First-principles data

| formula | space group | case | theory | remark | result | experiment |
|---|---|---|---|---|---|---|
| PbGe4SiN8 | R3m, no. 160 | - | GGA-PBEsol | - | atomic volume 11 Å³ per atom | - |
| TaLi3Se2Te2 | Cmm2, no. 35 | ε_[010] = +0.75%, uniaxial | r²SCAN | - | distance from Li to its farthest first-shell neighbor 3.291 Å; mean transverse normal strain -0.207 % | - |
| Co3Fe2Ge | P-3m1, no. 164 | ε_[0001] = -3%, uniaxial | r²SCAN | - | calculated energy gap 0.0 eV | - |
| AlW4Ge | I422, no. 97 | in the Ta4AlGe lattice | HSE | - | calculated energy gap 0.0 eV | - |
| In2Au | Fm-3m, no. 225 | ε_[110] = +0.75%, uniaxial | CHGNet 0.3.0 (machine-learned potential) | - | strain-induced change in total energy 0.038 meV per atom; uniaxial tensile stress (negative in compression) 0.080 GPa | - |
| h-BN | P63/mmc | +1.2% shear strain between [11-20] and [0001] | GW (G₀W₀@r2SCAN) | - | calculated energy gap 6.0 eV | unstrained BN (hexagonal, P63/mmc): band gap 6.4 eV (approximate) |
| MnSn2O4 | P4_2/mbc, no. 135 | - | r²SCAN | not the ground state; without LO-TO splitting | top zone-centre optical mode 642 cm⁻¹ | - |
| ZnBa2O2ClBr | I4mm, no. 107 | - | GGA-PBEsol | - | Debye temperature from elastic constants 252.2 K | - |
| AgAuCaBa | Amm2, no. 38 | - | PET-OMAD-S (machine-learned potential) | - | G_Hill 15.84 GPa; Young's modulus E in the Hill approximation 41.19 GPa; Hill-averaged Poisson ratio 0.300; longitudinal sound speed in the polycrystalline material 2.834 km s⁻¹; transverse acoustic velocity vT in polycrystalline form 1.515 km s⁻¹; Debye temperature from elastic constants 164.0 K | - |
| SO2 | Aea2, no. 41 | pressurized to 2 GPa | PET-OMAD-S+D3(BJ) (machine-learned potential) | - | lowest zone-center optical phonon frequency (negative if imaginary) 67.25 cm⁻¹ | - |
| Al4NiZn3 | P4/mmm | - | GGA-PBEsol | - | E_form -0.1 eV/atom | - |
| In5Mg3Ni4 | P-43m, no. 215 | - | LDA | - | atomic volume 18 Å³ per atom | - |
| InGa3Al4As8 | R3m | on the lattice of InGa3Al4P8 | HSE | - | calculated Eg^dir 1.844 eV | - |
| Pd3Ti2 | C2/m, no. 12 | - | r2SCAN+rVV10 | - | atomic volume 15 Å³ per atom | Pd3Ti2 (Cmcm): volume 15.33 Å³/atom (diffraction) |
| Be4Si3CN8 | C2, no. 5 | - | GGA-PBEsol | - | atomic volume 8 Å³ per atom | - |
| Ir2AsPO8 | Imm2, no. 44 | - | WC | doubtful: it includes the strain energy of another functional's geometry | E_form -1.0 eV/atom | - |
| Cd3ZnSe4 | R3m | - | optB88-vdW | - | calculated Eg^dir 0.397 eV | - |
| SnGeSi6 | Pm | - | GFN1-xTB (tight binding) | without LO-TO splitting | top zone-centre optical mode 470 cm⁻¹ | - |
| Zn2MgSe2Te | Cmc2_1, no. 36 | - | r²SCAN | - | lattice parameter a 4.180 Å; cell length b 21.66 Å; lattice constant c 6.857 Å; mass per unit volume 4.715 g/cm3; mean distance to the closest neighbouring atom 2.512 Å | - |
| AlLaPAs | R3m, no. 160 | - | MS1 | - | E_form -0.8 eV/atom | - |
| Li3SbS3Te | R3m, no. 160 | - | LDA | - | atomic volume 27 Å³ per atom | - |
| ε-Co3N | - | (11-20) biaxial strain, ε = -2.25% | HISS | doubtful: the cell isn't fully relaxed | calculated energy gap 0.0 eV | - |
| ZnTe | P-3m1, no. 164 | - | r2SCAN+D3(BJ) | doubtful: two programs disagree under rev-vdW-DF2 | lattice constant c 7.133 Å | - |
| NbSc2KO6 | C2/m, no. 12 | - | r²SCAN | without LO-TO splitting | top zone-centre optical mode 803 cm⁻¹ | - |
| InGa3P2Sb2 | Pm | - | HSE | - | atomic volume 26 Å³ per atom | - |
| Bi2Ba2S5 | C2/m, no. 12 | - | r2SCAN+D3(BJ)-ATM | - | electron effective mass m* 0.37 m_e | - |
| Pd2Nb | Immm, no. 71 | - | HSE | - | D(E) averaged from about 0.2 eV below to about 0.2 eV above EF 0.482 states/eV per atom; average Fermi velocity 6.765 10⁵ m/s | - |
| W2BiAuO8 | I-4, no. 82 | - | HSE | - | calculated Eg^dir 3.267 eV | - |
| Cu2Pd3Ge | Cmmm, no. 65 | under uniaxial strain of -3% in the [010] direction, other dimensions fixed | GGA-PBEsol | without LO-TO splitting | top zone-centre optical mode 245 cm⁻¹ | - |
| BeAg2TiO4 | I-42m | - | GGA-PBEsol | - | electron effective mass m* 0.46 m_e | - |
| Zn3HgTe2S2 | Cm, no. 8 | - | rMS-RPBEl | doubtful | directionally averaged hole effective mass (harmonic mean) 0.467 m_e | - |
| AlCuW | Fmmm, no. 69 | - | SevenNet-0 (machine-learned potential) | doubtful: it relaxed to a cell whose proportions differ from the given one's by over 8% | lowest zone-center optical phonon frequency (negative if imaginary) 43.24 cm⁻¹ | - |